formula  symmetry  system  theory  calculated energy band gap [eV]  lab value
TiNi6Ge6  P6/mmm  (10-11) surface, 3.8 Å film  DFT-LDA  0.00  -
Rh₅LuLaB₄  #42  -  LAK  0.00  -
Hf<sub>4</sub>ZrSe<sub>10</sub>  #12  -  r2SCAN meta-GGA  0.74  -
Cr<sub>2</sub>AgS<sub>4</sub>  #12  (001) slab, 15.8 Å film  HSE12  0.00  -
La4Ti2Zn2BiAs3O4  Fmm2  -  HSEsol  0.00  -
Zr<sub>3</sub>Au  #123  -  HISS+SOC  0.00  Zr3Au (Pm-3n): band gap = 0 eV (a metal, no gap)
Be4Si3CN8  C2  -  RS-DDH  5.33  -
Sr<sub>2</sub>Pd  #140  (100) slab, 7.4 Å film  HISS  0.00  -
PbSnO<sub>3</sub>  #148  (11-20) slab, 8.2 Å film  HSE12s+SOC  3.90  bulk PbSnO3 (Fd-3m): band gap = 2.8 eV (powder, UV-vis diffuse reflectance)
Ti5Pd  P4/mmm  (110) surface, 8.2 Å film  r2SCAN+rVV10  0.00  -
Pb<sub>5</sub>Se<sub>4</sub>Te  #139  (110) slab, 12.4 Å film  WC  0.80  -
Ba<sub>3</sub>Pd<sub>2</sub>Zn<sub>4</sub>  #12  (001) slab, 8.8 Å film  MVS  0.00  -